CoSi (P21/c, monoclinic), Ir on the Co site (IrCo), 1/16 substitution / DFT-HSE06 / density of states within about 0.4 eV of the Fermi energy 0.104 states/eV per atom
RbLi2AcBi2 (P-3m1), (11-20) surface, 4.9 Å film / BEEF-vdW / EA 2.84 eV
In2Al4N3P3 (P3m1, trigonal), neutral Al vacancy defect (VAl) (site 3 of 4), pure-element reservoirs, 48-atom supercell / DFT-r2SCAN / energy of formation 5.17 eV
MoPt6Ni5 (Cmmm, orthorhombic) / HSEsol / density of states within about 0.4 eV of the Fermi energy 0.430 states/eV per atom / spin polarisation of the electronic states near the Fermi level -15.05 % / maximum atom-resolved spin moment 1.051 μB
ordered Si0.5Sn0.5 (P-3m1, trigonal), (10-10) slab, H-capped slab of thickness 7.3 Å / DFT-r2SCAN / computed energy band gap 1.16 eV
SrHgSn (P63mc) / DFT-HSE06 / density of states within about 0.2 eV of the Fermi energy 0.073 states/eV per atom
InSbSnS (R3m, rhombohedral), Hg on the In site (HgIn), 1/8 substitution / DFT (LDA) (remark: doubtful: it includes the strain energy of another functional's geometry) / substitutional energy 0.74 eV
ordered K0.4Li0.6I (C2/m, monoclinic), Na on the Li site (NaLi) (4-fold site), 1/9 substitution / rMS-RPBEl (remark: doubtful: it includes the strain energy of another functional's geometry) / substitutional energy 0.06 eV
L12 VPt3, Zr on the Pt site (Zr_Pt), 1/24 substitution / DFT-PBEsol / substitutional energy -0.61 eV
YbAl2Si2 (P-3m1), (11-20) surface, 16.5 Å film / MS-PBEl (remark: 4f levels left out) / computed energy band gap 0.00 eV
Y2ScAlO6 (P21/c, monoclinic) / DFT-HSE06 / computed minimum direct band gap 6.503 eV
BaGe3Se4 (Pm, monoclinic) / GW (G0W0@r2SCAN) / computed energy band gap 0.89 eV
HfWTi2O8, (100) thin film, thickness ≈ 10 Å, indexed as {100} in the underlying tetragonal cell / DFT-HSE06 (remark: doubtful) / EA 5.08 eV
H2Cd2O3 (P-3m1, trigonal), nanosheet, 2-layer / HISS / E_vac − E_VBM 5.09 eV
LaRhNiAl2 (Cmme, orthorhombic), Cu on the Rh site (CuRh), 1/6 substitution / BLYP (remark: doubtful: it includes the strain energy of another functional's geometry) / substitutional energy 1.54 eV
Rh2Sn (Pnma), (001) surface, 4.0 Å film / DFT-HSE06 / density of states within about 0.2 eV of the Fermi energy 0.479 states/eV per atom
Ga5AlP2Sb4 (P3m1, trigonal), In on the Al site (InAl), 1/4 substitution / DFT-r2SCAN / computed HOMO-LUMO gap 0.000 eV
ordered Ir3In0.5Al0.5 (P4/mmm, tetragonal), Au on the Ir site (AuIr) (next to 4 In and 8 Ir), 1/24 substitution / DFT-PBEsol / substitutional energy 0.03 eV
ZrCo4P2 (P42/mnm, tetragonal), (001) slab, slab thickness = 3.5 Å / DFT-HSE06 / net magnetic moment μ 0.86 μ_B/atom
FeCoNi3 (P3m1, trigonal), Ru on the Co site (RuCo) (next to 6 Co, 3 Fe and 3 Ni), dopant: Ru, 12.5% / DFT-r2SCAN / maximum atom-resolved spin moment 2.780 μB
CoRhAs2 (P21/m, monoclinic) / PET-OMat-S (machine-learned potential) / bulk modulus B_0 154 GPa
chalcopyrite CuBS2, Co on the Cu site (CoCu), 1/8 substitution / DFT-HSE06 (remark: doubtful: it includes the strain energy of another functional's geometry) / substitutional energy 0.17 eV
BeHgZn3Te5 (Imm2), (100) surface, 4.3 Å film / DFT-r2SCAN / mean NN distance 2.531 Å / film thickness measured between the outermost atomic centers 3.125 Å / min. internuclear distance 2.349 Å
ordered Fe2CuAl1.5Ga1.5 (I4/mmm, tetragonal) / DFT-r2SCAN / density of states within about 0.4 eV of the Fermi energy 0.655 states/eV per atom / spin polarisation of the electronic states near the Fermi level -54.78 % / maximum atom-resolved spin moment 1.934 μB
HfZr5FeAs2 (Amm2, orthorhombic) / DFT-r2SCAN / average bond length from Hf to its 2 closest atoms 2.875 Å
NiAgCu2 (P4/mmm), neutral Ni-on-Cu antisite, 32-atom cell / DFT-r2SCAN / average outward displacement of the defect's nearest neighbors -0.010 Å / maximum host-atom displacement 0.013 Å
TiNb2Ga4 (I4/mmm, tetragonal) / DFT-PBEsol (remark: without LO-TO splitting) / top zone-centre optical mode 324 cm⁻¹
EuCdSn (P63mc, hexagonal), (10-10) slab, slab thickness = 12.7 Å / DFT-PBEsol / surface energy γ 1.11 J/m2
X1-Lu2SiO5, Hf on the Lu site (HfLu) (site 2 of 2), 1/8 substitution / DFT-r2SCAN / computed largest energy gap near the Fermi level 4.266 eV / computed HOMO-LUMO gap 0.835 eV; vs experiment: undoped Lu2SiO5 (C2/c): optical gap 6.6 eV (8 K)
Ta6W5Co (Immm) / EAM (force field) / G_VRH 87.94 GPa / E_VRH 232.4 GPa / maximum zone-centre vibrational frequency of the computational cell 208.2 cm⁻¹ / Poisson's ratio ν_H in the Hill approximation 0.321 / v_L (polycrystal) 4.394 km/s / transverse elastic wave velocity in the polycrystal 2.255 km/s
NiCuAl4 (P-3m1, trigonal) / rVV10 / density of states within about 0.4 eV of the Fermi energy 0.394 states/eV per atom
AgSbS (Pnma, orthorhombic), (100) slab, slab thickness = 12.3 Å / DFT (LDA) (remark: doubtful: it includes the strain energy of another functional's geometry) / surface energy γ 0.41 J/m2